First-principles data

Task: estimate the r²SCAN result for hexagonal Y3Au2In3 [P-62m].
Answer: elastic stiffness C11 123 GPa, elastic stiffness C12 60.4 GPa, elastic stiffness C13 61.9 GPa, elastic stiffness C33 96.0 GPa and elastic stiffness C44 55.3 GPa

Task: estimate the r²SCAN result for hexagonal Sc3PdPtIn3 [P-6].
Answer: real part ε1 of the complex permittivity for 633 nm light -6.0 and absorptive part ε2 of the complex permittivity for 633 nm light 18

Task: estimate the r²SCAN result for ErCuGe [P63mc].
Answer: volume-specific absorption cross-section σ_abs/V of a small sphere in H₂O (400–700 nm) 15 μm²/μm³ and volume-specific absorption cross-section σ_abs/V of a small sphere in H₂O (700–1350 nm) 2.0 μm²/μm³

Task: estimate the r²SCAN result for Ca3Al3P [P21/m].
Answer: L* value 79, CIELAB red-green coordinate a* -6, CIELAB yellow-blue coordinate b* 4 and colour coordinate C* (CIELAB) 7

Task: estimate the r²SCAN+rVV10 result for tetragonal Sr4SbP2 [I-42d].
Answer: Sr 4d projected DOS at the Fermi level (states/eV per Sr atom) 0.31, Sb 5s projected DOS at the Fermi level (states/eV per Sb atom) 0.010, Sb 5p projected DOS at the Fermi level (states/eV per Sb atom) 1.89 and P 3p projected DOS at the Fermi level (states/eV per P atom) 1.31

Task: estimate the r²SCAN result for orthorhombic SrPd2Ga5 [Immm].
Answer: first-neighbor distance r(Pd–Ga) 2.41 angstrom and first-neighbor distance r(Sr–Pd) 3.35 angstrom

Q: What does r²SCAN give for cubic LuIn3 [Pm-3m]?
A: The K0 is 62 GPa.

Task: estimate the HSE06 result for monoclinic YPuI4 [P2/m].
Answer: calculated E_gap 0.00 eV

Task: estimate the r²SCAN result for tetragonal VPt12Sn3 [P4/mmm].
Answer: V 3d projected DOS at the Fermi level (states/eV per V atom) 0.62, Pt 5d projected DOS at the Fermi level (states/eV per Pt atom) 0.43, Sn 5s projected DOS at the Fermi level (states/eV per Sn atom) 0.004 and Sn 5p projected DOS at the Fermi level (states/eV per Sn atom) 0.085

Task: estimate the r²SCAN result for InGaF4 [C2/m].
Answer: formation energy from the elements -2.55 eV per atom

Q: What does r²SCAN+rVV10 give for monoclinic NaLiBa2Cl6 [P2_1/c]?
A: The electron band mass is 2.70 mₑ.

Q: What does r²SCAN give for Y6Ag5Zn [Cmmm]?
A: The V/N is 23.6 Å3/atom.

Q: What does r²SCAN give for tetragonal CePd2Al2 [P4/nmm]?
A: The cerium site moment is 1.01 μB.

Task: estimate the r²SCAN result for orthorhombic CaY2Cu2AgIn3 [Amm2].
Answer: first-neighbor distance r(Cu–In) 2.79 angstrom, first-neighbor distance r(Ag–In) 2.84 angstrom, first-neighbor distance r(Y–Cu) 3.00 angstrom and first-neighbor distance r(Ca–Cu) 3.07 angstrom

Q: What does r²SCAN give for tetragonal LiSr2NTe [P4/mmm]?
A: The hole effective mass mh* in the (001) plane is 0.57 mₑ and the mh* along c is 20 mₑ.

Task: estimate the r²SCAN result for tetragonal Sc5Zr4Zn [P4/mmm].
Answer: real part ε1 of the complex permittivity for 633 nm light -2.1 and absorptive part ε2 of the complex permittivity for 633 nm light 17

Q: What does r²SCAN+rVV10 give for orthorhombic FrLiCu2Cl4 [I222]?
A: The average Bader volume per Fr atom is 40.8 Å³, the average Bader volume per Li atom is 3.6 Å³, the average Bader volume per Cu atom is 18.6 Å³ and the average Bader volume per Cl atom is 32.9 Å³.

Q: What does r²SCAN give for orthorhombic Mg6Pt5 [Cmmm]?
A: The L* value is 83, the CIELAB red-green coordinate a* is 2, the CIELAB yellow-blue coordinate b* is 2 and the colour coordinate C* (CIELAB) is 3.

Q: What does r²SCAN give for tetragonal CuAmOTe [P4/nmm]?
A: The Vzz(Cu) is 0.16 ×10²¹ V/m², the EFG asymmetry (Cu) is 0.00, the unsigned quadrupole coupling constant (QCC) of Cu is 0.860 MHz, the highest nuclear quadrupole resonance frequency of copper is 0.430 MHz, the Vzz(O) is -0.94 ×10²¹ V/m² and the EFG asymmetry (O) is 0.00.

Q: What does r²SCAN give for monoclinic ZnSc6S5 [C2/m]?
A: The (ρλ)_max (worst transport axis) is 25.0 ×10⁻¹⁶ Ω m².

Task: estimate the HSE06 result for cubic magnesium peroxide.
Answer: calculated minimum vertical gap between the valence and conduction bands 6.49 eV and calculated electronic band gap Eg with SOC included 6.35 eV
Measurements on MgO2 (Pa-3) find an optical gap of 4.41 eV (nanostructure, UV-Vis absorption).

Q: What does r²SCAN+rVV10 shifted to the HSE06 gap give for trigonal Sn2GeSe3 [P3m1]?
A: The no(589 nm) is 5.36 and the index of refraction along c at a wavelength of 589 nm is 5.70.

Q: What does r²SCAN+U give for monoclinic Bi3FeMo2O12 (bismuth iron molybdate) [C2/c]?
A: The hole mass 11° off the c-axis is 3.1 mₑ, the hole effective mass at 11 degrees from the direction perpendicular to the bc plane is 6.2 mₑ and the m*h,b is 10 mₑ.

Q: What does r²SCAN give for orthorhombic Ni14RuIr [Amm2]?
A: The magnetic moment is 0.70 Bohr magnetons per atom.